Computed values

Ge2 Ir1 Ni1 Pd2 (space group P-4m2, No. 115); PBEsol; electronic density of states near the Fermi level (within about 0.2 eV): 0.376 states/eV per atom
S3 Se1 W2 (space group P3m1, No. 156), N atom occupying a S lattice site (N_S) (site 2 of 3), substitution level 1/12; PBE+D3(BJ); cell parameter a: 3.175 Å; unit-cell edge length c: 12.25 Å; average distance from the dopant site to its 3 nearest neighbors: 2.004 Å; change in cell volume per atom: -0.943 %
Al2 As2 B1 In1 Sb2 (space group Amm2, No. 38); PBE (remark: doubtful: it includes the strain energy of another functional's geometry); ΔE_mix vs. Amm2 BAl3Sb2As2 and Amm2 BIn3Sb2As2: 19.30 meV atom⁻¹
TiSiN2O (space group Cc); PBEsol; formation energy from the elements: -1.80 eV atom⁻¹
delafossite PdCoO2; PBEsol (remark: doubtful); electronic density of states near the Fermi level (within about 0.2 eV): 0.164 states/eV per atom
B1 InAs (0 0 1), film thickness 11.5 Å; MACE-MPA-0 (machine-learned potential); specific surface energy: 0.25 J/m^2; vs observed: InAs (F-43m): surface energy = 0.43 J/m² (single crystal, (110) face, indentation)
Mo2S3Te, sheet; RPBE (remark: doubtful); VBM depth below vacuum: 5.95 eV
C1 N5 Zr6 (space group Cmmm, No. 65); r2SCAN+rVV10; electronic density of states near the Fermi level (within about 0.4 eV): 0.283 states/eV per atom
Ba1 Cd2 P2 (space group P-3m1, No. 164); PBEsol; theoretical minimum direct band gap: 0.683 eV; vs observed: band gap = 1.51 eV (extrapolated with Varshni's formula, for 0 K, by photoluminescence)
Ge1 O8 Pb1 Si1 Sn1 (space group Pmmm, No. 47); PBEsol (remark: doubtful: the gap is so narrow that the bands may be crossed or inverted); theoretical band gap Eg: 0.08 eV
Nb1 S1 Te1 (space group R3m, No. 160), ultrathin sheet, 2-layer slab; PBEsol (remark: doubtful); work function Φ: 4.94 eV
3R graphite (C), substitutional N dopant (N_C), with 6.25% nitrogen; r²SCAN (remark: doubtful); theoretical largest gap near EF: 0.242 eV; vs observed: undoped C (phase not stated): band gap = 5.47 eV (indirect)